{"compound": "Rb2VSeCl5", "space_group": "I4mm", "method": "HSE06", "calculated energy band gap [eV]": 2.01}
{"compound": "Fe7Sn", "space_group": "I4/mmm", "method": "PBEsol+DMFT", "largest paramagnetic-state d-shell local moment at long times [Bohr magnetons]": 2.422, "maximum instantaneous local moment of a d shell [Bohr magnetons]": 2.664}
{"compound": "Ga4CO4", "space_group": "Cmc21, no. 36", "method": "PBEsol", "enthalpy of formation [eV atom⁻¹]": -1.41}
{"compound": "ScPtCoCu", "space_group": "Pmmm, no. 47", "method": "PET-OMat-S (machine-learned potential)", "enthalpy of formation [eV atom⁻¹]": -0.50}
{"compound": "Y3TaCo8", "space_group": "R3m", "method": "optB88-vdW", "mean density of states in a window of roughly ±0.4 eV centred on E_F [states/eV per atom]": 1.345, "max. atomic spin moment m_s [Bohr magnetons]": 0.000}
{"compound": "TiSe2", "space_group": "Pa-3, no. 205", "experimental value": "TiSe2 (hexagonal layered, charge density wave state, P-3m1): Debye temperature 209 K (ceramic, calorimetric, low-temperature heat capacity fit)", "method": "r²SCAN+D3(BJ)", "transverse elastic wave velocity in the polycrystal [km s⁻¹]": 2.679, "Debye temperature from elastic wave velocities [K]": 325.7}
{"compound": "MoPt4Ni3", "space_group": "I4/mmm, no. 139", "method": "PBEsol", "mean density of states in a window of roughly ±0.2 eV centred on E_F [states/eV per atom]": 1.352}
{"compound": "FeCoAl2", "space_group": "P4/mmm, no. 123", "method": "PBEsol", "mean atomic volume [Å³ per atom]": 11.4}